crystal	symmetry	case	theory	remark	result	observed
Cs$_2$PbHgF$_6$	Fm-3m, cubic	-	DD-r²SCANH with spin-orbit coupling	-	calculated band gap 5.14 eV	-
rock-salt LiBr	Fm-3m	-	DFT (r2SCAN)	-	density 3.50 g/cm³; energy above competing phases 7 meV/atom; cohesive energy 3.19 eV/atom	density 3.464 g/cm³ (298 K, given as specific gravity), cohesive energy 622.48 kJ/mol (298 K)
CrMoN$_2$	P6$_3$/mmc, hexagonal	-	DFT (r2SCAN)	-	density 7.90 g/cm³; cohesive energy 5.16 eV/atom; states at Fermi level 0.38 per eV per atom	-
PbLaO$_2$Cl	P2$_1$/m, monoclinic	-	r²SCANh	-	calculated least direct gap 4.40 eV; density 6.07 g/cm³; energy above competing phases 26 meV/atom	-
LiLuSn	F-43m, cubic	-	DFT (r2SCAN)	-	bulk modulus 56 GPa	-
CrPtSb	P2$_1$3, cubic	non-spin-polarized	DFT (r2SCAN)	-	formation energy 0.37 eV per atom	-
Cu$_2$HgCl$_4$	P-42m, tetragonal	-	hybrid DFT (HSE06)	-	net magnetic moment 0.00 μB per atom	-
Mn$_4$Co$_8$Sn$_3$Sb	Pm-3m, cubic	-	DFT (r2SCAN)	-	largest atomic moment 3.46 μB; magnetisation 1.17 T; size of the spin polarisation at Fermi level 56 %; lead of parallel spins over the best other order 93 meV per magnetic atom	Co2MnSn0.75Sb0.25 (alloy, Fm-3m): saturation moment per atom 1.265 μB (5 K, SQUID)
CaGa$_2$O$_4$	Fd-3m, cubic	-	r²SCAN+rVV10	-	shear modulus 40.3 GPa; Young's modulus 112 GPa	-
Cu$_2$AlBS$_4$	Pc, monoclinic	-	hybrid DFT (HSE06)	-	calculated least direct gap 3.47 eV	-
Li$_2$MnBr$_4$	I4$_1$/amd, tetragonal	-	a study of an altermagnet's splitting in HSE06 (with r²SCAN+U+rVV10's k-mesh correction)	from a coarse k-mesh	mean altermagnetic splitting in HSE06 0.032 eV	-
Ti2GeO6	C2	-	hybrid DFT (HSE06)	-	net magnetic moment 0.00 μB per atom	-
Hg$_2$RhTaO$_6$	R-3, rhombohedral	-	DFT (r2SCAN)	-	density 10.88 g/cm³; energy above competing phases 100 meV/atom; cohesive energy 4.55 eV/atom	-
BaGa$_2$Ge$_2$O$_8$	P2$_1$/c, monoclinic	-	r²SCAN+rVV10	-	density 4.54 g/cm³; energy above competing phases 12 meV/atom; cohesive energy 5.26 eV/atom	-
LaFeO4	I41/amd	double counting: following, kelvin: 600	PBEsol+DMFT at 600 K	-	magnetic ions' share of the states at the poorer edge of that gap 44 %	-
NaTl$_2$VS$_4$	I-42m, tetragonal	-	DFT (r2SCAN)	-	density 4.97 g/cm³; energy above competing phases 15 meV/atom; cohesive energy 3.61 eV/atom	-
Zn$_2$FeO$_3$	Cmc2$_1$, orthorhombic	-	r²SCAN+U	-	volume 12.0 Å³ per atom	-
Sr$_2$CuInO$_3$S	P4/nmm, tetragonal	-	hybrid DFT (HSE06)	-	net magnetic moment 0.00 μB per atom	-
CsTl$_3$F$_4$	R3m, rhombohedral	-	an optimally tuned hybrid (PBE-based, with a spin-orbit correction)	-	calculated excess of the least direct gap over the band gap, by the optimally tuned hybrid 0.00 eV	-
Mn$_6$ZnGaC$_2$	Fm-3m, cubic	-	DFT (r2SCAN)	-	density 6.52 g/cm³; cohesive energy 4.04 eV/atom; states at Fermi level 0.35 per eV per atom	-
BaHgSe$_2$	I4/mcm, tetragonal	-	hybrid DFT (HSE06)	-	calculated band gap 2.38 eV	BaHgSe2 (Pmc21): band gap 1.56 eV (optical diffuse reflectance spectroscopy)
Cs(PF$_6$)Ar$_2$	Fm-3m, cubic	-	r²SCAN0	-	volume 20.1 Å³ per atom	-
PrPt3Si	P4mm	-	DFT (PBE)	-	density 13.34 g/cm³; energy above competing phases -70 meV/atom; states at Fermi level 0.53 per eV per atom	-
Hf$_3$Ir$_3$PbBi$_2$	Imm2, orthorhombic	-	DFT (r2SCAN)	-	volume 22.0 Å³ per atom	-
MnRuCl$_5$	C2/m, monoclinic	-	a learned potential, on a structure that the potential relaxed and DFT didn't	-	volume by a learned potential, on a structure that it relaxed and DFT didn't 22.64 Å³ per atom; formation energy by a learned potential, on a structure that it relaxed and DFT didn't -1.087 eV per atom; energy above rivals by a learned potential, on a structure that it relaxed and DFT didn't 31 meV per atom	-
LuScNiSi$_2$	C2/m, monoclinic	-	DFT (r2SCAN)	-	net magnetic moment 0.13 μB per atom	-
Cs$_2$SrOsO$_6$	Fm-3m, cubic	-	DFT (PBE)	-	net magnetic moment 0.00 μB per atom	-
(SCl$_2$)(POCl$_3$)	P2$_1$/m, monoclinic	-	r²SCAN+D4	-	volume 28.2 Å³ per atom	-
VBO3	C2/c	-	DFT (PBE)	-	calculated band gap 0.19 eV	-
Hf$_2$ReB$_6$	P6/mmm, hexagonal	-	DFT (r2SCAN)	-	shear modulus 209.7 GPa; Young's modulus 503 GPa	-
SrFe$_2$As$_2$	I4/mmm, tetragonal	-	DFT (r2SCAN)	-	largest atomic moment 2.86 μB; magnetisation 0.00 T; size of the spin polarisation at Fermi level 0.0 %; lead of parallel spins over the best other order -225.9 meV per magnetic atom	ordered moment 0.94 μB (for Fe)
Rb$_2$NiF$_6$	Fm-3m, cubic	-	DFT (r2SCAN)	-	volume 16.5 Å³ per atom	volume 16.83 Å³/atom (diffraction)